{"formula": "Nb6BiSb", "sg": "Pm-3", "xc": "PET-MAD-S 1.6 (machine-learned potential)", "bulk modulus [GPa]": 148}
{"formula": "rhombohedral CoNiSi4", "sg": "R-3m, #166", "xc": "PET-OMat-S (machine-learned potential)", "mean atomic volume [Å³ per atom]": 13.0}
{"formula": "trigonal Ag3ClBr2", "sg": "P-3m1, #164", "xc": "r²SCAN", "remark": "without LO-TO splitting", "top zone-centre optical mode [cm⁻¹]": 168}
{"formula": "rhombohedral SiGe", "sg": "R-3m, #166", "case": "(0001)-plane biaxial strain: +1%", "xc": "PBEsol", "remark": "without LO-TO splitting", "top zone-centre optical mode [cm⁻¹]": 466, "measured": "Si0.5Ge0.5 (diamond-type random alloy, Fd-3m): highest zone-centre phonon 490 cm⁻¹ (film, 300 K, Raman scattering)"}
{"formula": "BaTiO3", "sg": "Amm2", "case": "+2% biaxial strain in the (100) plane", "xc": "GW (G0W0 from PBE)", "theoretical lowest direct band-gap energy E_dir [eV]": 4.620, "measured": "unstrained BaTiO3 (tetragonal, P4mm): smallest direct gap 3.05 eV (single crystal, 298 K, from k^2 extrapolation, optical absorption edge)"}
{"formula": "orthorhombic Zr3MoN4", "sg": "Cmmm, #65", "case": "under uniaxial strain of -0.75% in the [010] direction", "xc": "LDA", "density of states within about 0.2 eV of the Fermi energy [states/eV per atom]": 0.320}
{"formula": "orthorhombic barium monosilicide", "sg": "Cmcm, #63", "xc": "rSCAN", "remark": "doubtful", "average Fermi velocity [10⁵ m/s]": 3.107}
{"formula": "SiC7", "sg": "P-43m", "case": "+1% biaxial strain in the (001) plane", "xc": "PBE", "wavenumber of the lowest-lying optical phonon at the Brillouin zone centre (negative if imaginary) [cm⁻¹]": 522.3, "average high-frequency dielectric constant": 6.543}
{"formula": "Si2Bi3PO14", "sg": "P1", "xc": "revPBE+D3(BJ)", "electron band mass [mₑ]": 0.69}
{"formula": "monoclinic YScTa2O8", "sg": "P2, #3", "xc": "PBE", "theoretical E_gap [eV]": 4.19}
{"formula": "orthorhombic B2NP", "sg": "Cmm2, #35", "xc": "PBE+D3(BJ)", "electron band mass [mₑ]": 0.43}
{"formula": "hexagonal BaPtBi", "sg": "P-6m2, #187", "case": "under 2 GPa", "xc": "WC", "mean atomic volume [Å³ per atom]": 29.4}